First-principles data

Rb2HgTe2 (space group Ibam) / HSE06 / calculated band-gap energy: 2.01 eV
CuGa3As2Te2 (space group P-4m2) / HSE06 with spin-orbit coupling / calculated band-gap energy: 0.76 eV
lithium lead selenide LiPb31Se32 (space group Pm-3m, cubic), NM calculation / r2SCAN+rVV10 / calculated band-gap energy: 0.00 eV
DySnSbO6 (space group P312, trigonal) / HSE06 (remark: 4f levels left out) / calculated band-gap energy: 4.88 eV
Ho2Ti2O7 (space group Fd-3m) / DD-r2SCANH (remark: 4f levels left out) / calculated band-gap energy: 4.95 eV
PbGeS2 (space group P21/c) / r2SCAN+rVV10 / calculated band-gap energy: 1.48 eV
thallium lutetium telluride TlLuTe2 (space group R-3m, rhombohedral) / an optimally tuned hybrid with spin-orbit coupling / calculated band-gap energy: 0.97 eV
strontium calcium iridium oxide Sr3CaIr2O9 (space group P21/c, monoclinic) / r²SCAN / calculated band-gap energy: 0.00 eV
Cu2HgGeSe2S2 (space group C2, monoclinic) / HSE06 / calculated band-gap energy: 0.76 eV
pyrochlore Nd2Zr2O7 / DD-r2SCANH (remark: 4f levels left out) / calculated band-gap energy: 6.01 eV
copper rhodium oxide Cu2RhO5 (space group C2/c, monoclinic) / r²SCAN / calculated band-gap energy: 0.23 eV
Rb2Tl2V2O7 (space group P-3m1) / HSE06 / calculated band-gap energy: 3.29 eV
potassium indium arsenide K3InAs2 (space group Ibam, orthorhombic) / HSE06 with spin-orbit coupling / calculated band-gap energy: 1.23 eV
PdSb7Te16F48 (space group P1, triclinic) / HSE06 / calculated band-gap energy: 0.34 eV
gadolinium indium oxide GdInO3 (space group Ibca, orthorhombic) / r²SCAN / calculated band-gap energy: 2.39 eV
Cd4ZnTe5 (space group I-4) / DD-r2SCANH with spin-orbit coupling / calculated band-gap energy: 1.69 eV; vs lab value: Cd4ZnTe5 (alloy, F-43m): band gap 1.57 eV (300 K, optical transmission cut-on)